Task: estimate the HSE result for trigonal Mo₂PtS₆ (molybdenum platinum sulfide) [P-3m1, no. 164] (remark: doubtful: it includes the strain energy of another functional's geometry).
Answer: ΔH_f -0.46 eV per atom

Task: estimate the SevenNet-0 (machine-learned potential) result for orthorhombic FeCoNi₅ intermetallic [Imm2, no. 44].
Answer: lowest zone-center optical phonon frequency (negative if imaginary) 74.04 1/cm

Task: estimate the MACE-MPA-0 (machine-learned potential) result for hexagonal Ti₃Co₂Au₃ intermetallic [P-62m, no. 189] (remark: without LO-TO splitting).
Answer: highest-frequency Γ mode without LO–TO splitting 216 1/cm

Q: What does MACE-MPA-0 (machine-learned potential) give for rhombohedral Hf₂PtNiGe₂ (hafnium platinum nickel germanide) [R3m, no. 160]?
A: The G_VRH is 61.42 GPa, the VRH-averaged elastic modulus E is 163.4 GPa, the c11 is 245.3 GPa, the c12 is 121.2 GPa, the c13 is 109.8 GPa and the c33 is 268.8 GPa.

Task: estimate the LAK result for monoclinic SbS₂ [C2/m, no. 12].
Answer: calculated electronic band gap 1.68 eV

Task: estimate the r²SCAN+rVV10 result for monoclinic ZrMo₂S₈ (zirconium molybdenum sulfide) [C2/m, no. 12].
Answer: calculated electronic band gap 0.00 eV

Q: What does DFT-LDA give for trigonal Cu₂TiN₂ (copper titanium nitride) [P-3m1, no. 164]?
A: The bulk modulus is 216 GPa.

Task: estimate the DFT-LDA result for tetragonal In₂PdBr₄Cl₂ [I4/mmm, no. 139] (under uniaxial strain of -1.5% in the [001] direction).
Answer: V/N 25.0 A^3/atom

Task: estimate the GGA-PBEsol result for tetragonal Pt₆GaGe (platinum gallium germanide) [I-42m, no. 121] (ε_biax = -0.8% in the (001) plane).
Answer: V/N 14.8 A^3/atom

Task: estimate the GGA-PBEsol result for orthorhombic CuAu₅In₂ intermetallic [Pmm2, no. 25] (ε_biax = +1% in the (010) plane) (remark: doubtful: the k-mesh, or the interpolation on it, may be too coarse).
Answer: N(E) within ~0.2 eV of E_F 0.308 states/eV per atom

Q: What does r²SCAN give for rhombohedral TaCu intermetallic [R-3m, no. 166]?
A: The lowest zone-center optical phonon frequency (negative if imaginary) is 95.86 1/cm.

Q: What does HSE12s give for tetragonal Nb₈Re intermetallic [I4/mmm, no. 139]?
A: The V/N is 17.4 A^3/atom.

Task: estimate the HSE result for tetragonal P₃Cl₁₄Br [I4/m, no. 87].
Answer: calculated min. direct gap 2.891 eV

Task: estimate the MACE-MPA-0 (machine-learned potential) result for cubic perovskite MnTlF₃ (under uniaxial strain of +2% in the [001] direction).
Answer: energy relative to the unstrained structure 1.320 meV atom⁻¹ and applied uniaxial stress (σ > 0 for tension) 1.287 GPa

Q: What does optPBE-vdW give for Mn2Fe5Pt3 [P2/m] (remark: doubtful)?
A: The ΔH_f is -0.01 eV per atom.

Q: What does r²SCAN give for orthorhombic Pd₁₀CdGaAs₂ (palladium cadmium gallium arsenide) [Pmmm, no. 47]?
A: The maximum distance from Cd to its first-shell neighbors is 2.890 angstrom.

Q: What does GGA-PBEsol give for orthorhombic Sr₂PbSb₂ (strontium lead antimonide) [Cmc2₁, no. 36] (remark: doubtful)?
A: The average ε_∞ is 18.25 and the orientationally averaged refractive index in the long-wavelength limit is 4.272.

Q: What does r²SCAN give for monoclinic ordered NbAl₀.₅Ga₀.₅ [P2/c, no. 13]?
A: The ΔH_f is -0.35 eV per atom.

Task: estimate the mTASK result for tetragonal CsAgCdS₂ (cesium silver cadmium sulfide) [I-4m2, no. 119].
Answer: median energy of optical transitions 7.758 eV

Task: estimate the DFT-LDA result for rhombohedral ZnSe (zinc selenide) [R3m, no. 160].
Answer: V/N 21.5 A^3/atom
Experiment gives ZnSe (F-43m) a volume of 22.55 Å³/atom (diffraction).

Q: What does HSE give for Mo3Pt12Al [P4/mmm] (remark: doubtful: it includes the strain energy of another functional's geometry)?
A: The ΔH_f is -0.38 eV per atom.

Task: estimate the r²SCAN result for NiPbH6 [R-3m].
Answer: calculated electronic band gap 2.65 eV

Q: What does DFT-LDA give for rhombohedral Ta₂Au₂C (tantalum gold carbide) [R-3m, no. 166] (remark: doubtful: it includes the strain energy of another functional's geometry)?
A: The ΔH_f is -0.37 eV per atom.

Task: estimate the r²SCAN+rVV10 result for tetragonal WRh₃ intermetallic [I4/mmm, no. 139].
Answer: ΔH_f -0.23 eV per atom